Calculated properties

formula & space group & system & lab value & method & result \\
\hline
Nb$_{5}$W$_{4}$ & I4/mmm, #139 & -0.5% biaxial strain in the (001) plane & - & BLYP & density of states within about 0.2 eV of the Fermi level 0.717 states/eV per atom \\
B5N4Sb & Imm2 & on the lattice of B5N4As & - & GFN1-xTB (tight binding) & density of states within about 0.2 eV of the Fermi level 0.186 states/eV per atom \\
Al3Ga3S6TeSe2 & Cm & - & - & HSE06 & volume 23.8 Å³/atom \\
Ba2IrZnO6 & Fm-3m & - & - & MS1 & largest spin moment on one atom 1.504 μB \\
Zn3N2 & C2/m & - & - & LDA & density of states within about 0.4 eV of the Fermi level 0.034 states/eV per atom \\
monoclinic Al$_{2}$O$_{4}$Sr & - & - & volume 13.71 Å³/atom (diffraction) & PET-OMat-S (machine-learned potential) & volume 14.1 Å³/atom \\
AgSb$_{2}$U & P4/nmm, #129 & - & - & PBEsol & lowest optical phonon at the zone centre (negative if imaginary) 54.08 cm⁻¹ \\
CdSb$_{2}$Sr$_{2}$ & Cmc2$_{1}$, #36 & - & - & HSE06 & density 5.168 g/cm³; mean distance to the nearest neighbour 3.070 Å; lattice constant a 4.771 Å; lattice constant b 17.96 Å; lattice constant c 7.968 Å; mean distance from the Sr site to its first shell of neighbours 3.388 Å \\